Calculated properties

HSE06 predicts that MgCdSc3Ag (I4/mmm) (+2% biaxial strain in the (110) plane) has a calculated band gap of 0.00 eV.
HSE12s+SOC gives TaIr3Al2 (P4/mmm, tetragonal) (10 GPa) a calculated band gap of 0.00 eV.
PBEsol predicts that TiN (I4/mmm, tetragonal) has a calculated band gap of 0.00 eV. Experimentally, TiN (rock-salt (B1), Fm-3m) has a band gap of 0 eV (a metal, no gap).
GW (G0W0@HSE06) gives Zn2Sb2O7 (C2/m, monoclinic) (-1.2% axial strain in the [001] direction) a calculated band gap of 4.36 eV.
HSE06 gives Cd3Zn4SSe6 (Cm, monoclinic) a calculated band gap of 1.91 eV.
HSE06 gives Ca2TeF2 (P-3m1, trigonal) a calculated band gap of 2.42 eV.
HISS+SOC gives SnAu2SbBi2 (Cm) (at 2 GPa) a calculated band gap of 0.00 eV.
MS2 gives Cu (Fm-3m) a calculated band gap of 0.00 eV. In the lab, it shows a band gap of 0 eV (a metal, no gap).
HSEsol predicts that Mg5S4Te (I-4, tetragonal) has a calculated band gap of 3.72 eV.
HSE06 gives LiAcFeH6 (P3m1) (-1% uniaxial strain along [0001]) a calculated band gap of 2.82 eV.
HSE06 predicts that AgLiIn2Te4 (Fmm2, orthorhombic) has a calculated band gap of 1.29 eV.
HSE06 predicts that Hf3CoNi2Si3 (P3m1) has a calculated band gap of 0.00 eV.
r2SCAN predicts that Bi3RuAl2O9 (P-3m1) has a calculated band gap of 0.00 eV.
HSE12s predicts that Pt2Te2Se3S5 (P1, triclinic) has a calculated band gap of 0.63 eV.
PBE0 predicts that rock-salt BaO (Fm-3m) has a calculated band gap of 4.03 eV. When BaO (Fm-3m) is measured, the band gap is 4.0 eV (rocksalt).
PBEsol gives ScTaMoIr (F-43m, cubic) a calculated band gap of 0.00 eV.